{"formula": "tungsten trioxide (WO3)", "sg": "#129", "case": "+2% [110] uniaxial strain", "xc": "PET-MAD-S 1.6 (machine-learned potential)", "volume [Å³ per atom]": 14.1, "expt.": "unstrained WO3 (P4/nmm): volume 13.83 Å³/atom (diffraction)"}
{"formula": "LuFeC4", "sg": "#139", "xc": "PBE", "volume [Å³ per atom]": 8.9}
{"formula": "Ca2Cu6P5", "sg": "#139", "case": "biaxial ε∥ = -1%, (001) plane", "xc": "PBE", "density of states within about 0.4 eV of the Fermi level [states/eV per atom]": 0.214, "energy relative to the unstrained cell [meV/atom]": 2.078}
{"formula": "Mn2ReCSn", "sg": "P4/mmm", "case": "+0.5% biaxial strain in the (001) plane", "xc": "PW91", "density of states within about 0.2 eV of the Fermi level [states/eV per atom]": 0.671, "spin polarisation near the Fermi level [%]": -12.72, "largest spin moment on one atom [μB]": 1.515}
{"formula": "Li2Bi2SO3", "sg": "#44", "xc": "r2SCAN+D3(BJ)", "mean electron effective mass [electron masses]": 1.22}
{"formula": "Ge5SiN8", "sg": "Pm", "xc": "HSEsol", "calculated smallest direct gap [eV]": 3.614}
{"formula": "TlAlF4", "sg": "P4/mmm", "case": "-1.5% uniaxial strain along [001]", "xc": "RPBE", "calculated smallest direct gap [eV]": 4.619}
{"formula": "ordered InAs0.5Sb0.5", "sg": "#115", "xc": "PBE", "remark": "doubtful: the k-mesh, or the interpolation on it, may be too coarse", "longitudinal speed of sound in a polycrystal [km/s]": 3.572, "transverse speed of sound in a polycrystal [km/s]": 1.922, "elastic Debye temperature [K]": 198.8}
{"formula": "C15 NaAu2", "case": "under 2.5 GPa pressure", "xc": "MACE-MPA-0 (machine-learned potential)", "longitudinal speed of sound in a polycrystal [km/s]": 3.061, "transverse speed of sound in a polycrystal [km/s]": 1.520, "elastic Debye temperature [K]": 186.1}
{"formula": "ordered HgSe0.5Te0.5", "sg": "#160", "case": "under 6 GPa pressure", "xc": "PBEsol", "volume [Å³ per atom]": 28.7}
{"formula": "ordered Sc0.75Al0.25N", "sg": "#123", "xc": "PBE", "formation energy [eV per atom]": -1.63}
{"formula": "chalcopyrite cadmium silicon arsenide", "sg": "#122", "xc": "LDA", "volume [Å³ per atom]": 23.2}
{"formula": "HfSn3Se6S2", "case": "2D sheet", "xc": "PBEsol", "remark": "doubtful: the gap is so narrow that the bands may be inverted", "mean electron effective mass [electron masses]": 0.37}
{"formula": "CaGa2As2", "sg": "#166", "xc": "PBE", "lowest optical phonon at the zone centre (negative if imaginary) [cm⁻¹]": 69.40}
{"formula": "ordered Ti1.5Zr0.5NbN3", "sg": "#156", "case": "under 4 GPa pressure", "xc": "PBE", "density of states within about 0.4 eV of the Fermi level [states/eV per atom]": 0.432}
{"formula": "ordered W0.5Mo0.5Te2", "case": "2D sheet, isotropic in-plane strain of +1.2%", "xc": "LDA+SOC", "ionization potential [eV]": 4.92}
{"formula": "molybdenum disulfide (MoS2)", "case": "2D sheet, in the MoSe2 lattice", "xc": "PBEsol", "ionization potential [eV]": 5.76}
{"formula": "Hf6AlSiC4", "sg": "#187", "xc": "PBE", "formation energy [eV per atom]": -0.88}
{"formula": "GeSi2O6", "sg": "#5", "case": "+2% (001) biaxial strain, out-of-plane dimension fixed", "xc": "HSE06@PBE", "calculated smallest direct gap [eV]": 6.814}
{"formula": "Pd6GeBi", "sg": "#166", "xc": "r2SCAN", "lattice constant a [Å]": 4.508, "lattice constant c [Å]": 22.07, "density [g/cm³]": 11.80, "mean distance to the nearest neighbour [Å]": 2.627, "shortest distance from Bi to its first shell of neighbours [Å]": 2.861, "longest distance from Bi to its first shell of neighbours [Å]": 3.128}
{"formula": "ordered InP0.4As0.6", "sg": "#44", "xc": "PET-MAD-S 1.6+D3(BJ) (machine-learned potential)", "remark": "without LO-TO splitting", "highest zone-center phonon frequency [cm⁻¹]": 326}
{"formula": "SnSi2Ge3", "sg": "#156", "case": "biaxial ε∥ = -1.6%, (11-20) plane", "xc": "GFN1-xTB (tight binding)", "energy relative to the unstrained cell [meV/atom]": 4.723, "mean in-plane stress, positive in tension [GPa]": -1.858}
{"formula": "WCoAs8", "sg": "#163", "xc": "PBE", "volume [Å³ per atom]": 18.2}
{"formula": "CoAl3", "sg": "P42/mnm", "xc": "SevenNet-l3i5 (machine-learned potential)", "bulk modulus [GPa]": 115}